Computed values

Compound & Symmetry & Case & Functional & Remark & Result & observed \\
\hline
La$_3$Sc & Imm2, No. 44 & uniaxial strain ε = +2.4% along [010] & BLYP & - & mean Fermi velocity 1.849 10⁵ m/s; energy relative to the unstrained cell 2.509 meV/atom; uniaxial stress, positive in tension 1.047 GPa & - \\
SrCd2Ag & P4/mmm & - & r2SCAN+D3(BJ) & - & mean Fermi velocity 6.214 10⁵ m/s & - \\
GaInNSb & R3m & - & rev-vdW-DF2 & doubtful & mean Fermi velocity 10.66 10⁵ m/s & - \\
ZnGeN$_2$ & P-6m2, No. 187 & - & r2SCAN+rVV10 & - & mean Fermi velocity 3.595 10⁵ m/s & - \\
Heusler FeCo$_2$In & - & uniaxial strain ε = -1% along [111] & GGA-PBE & - & mean Fermi velocity 5.624 10⁵ m/s; largest spin moment on one atom 2.858 μB & - \\
NbTaN$_2$ & P-3m1, No. 164 & lattice fixed to that of HfTaN$_2$ & r²SCAN & - & mean Fermi velocity 3.840 10⁵ m/s & - \\
hcp Mg & - & - & GGA-PBEsol & doubtful & mean Fermi velocity 10.37 10⁵ m/s & - \\
hexagonal close-packed Ir & - & under an applied pressure of 15 GPa & TPSS & doubtful & mean Fermi velocity 5.544 10⁵ m/s & - \\
MnTe & P63/mmc & +2% biaxial strain in the (0001) plane & AM05 & - & mean Fermi velocity 3.171 10⁵ m/s; largest spin moment on one atom 3.778 μB; energy relative to the unstrained cell 3.381 meV/atom; mean in-plane stress, positive in tension 1.375 GPa & MnTe (P63/mmc): ordered moment = 4.62 μB (for Mn, at 2 K, by neutron diffraction, on a single crystal) \\
OsPt$_2$Ni & P4/mmm, No. 123 & - & GGA-PBE & doubtful & mean Fermi velocity 3.376 10⁵ m/s & - \\
CsCl-type CuZr & - & ε$_{biax}$ = -2% in the (111) plane & GGA-PBEsol & - & mean Fermi velocity 3.046 10⁵ m/s; energy relative to the unstrained cell 8.787 meV/atom; mean in-plane stress, positive in tension -3.869 GPa & - \\
ZrMoN$_2$ & P-3m1, No. 164 & ε$_{biax}$ = +2% in the (11-20) plane & GGA-PBE & doubtful & mean Fermi velocity 3.227 10⁵ m/s & - \\
L12 TiPd3 & Pm-3m & - & GGA-PBEsol & - & mean Fermi velocity 2.579 10⁵ m/s & - \\
delta-WN & P-6m2 & +2% biaxial strain in the (0001) plane & r²SCAN & - & mean Fermi velocity 7.057 10⁵ m/s & - \\
Sb & Pm-3m, No. 221 & - & optB88-vdW & - & mean Fermi velocity 15.22 10⁵ m/s & - \\
NiAl$_2$ & P-3m1, No. 164 & - & MS2 & doubtful & mean Fermi velocity 5.844 10⁵ m/s & - \\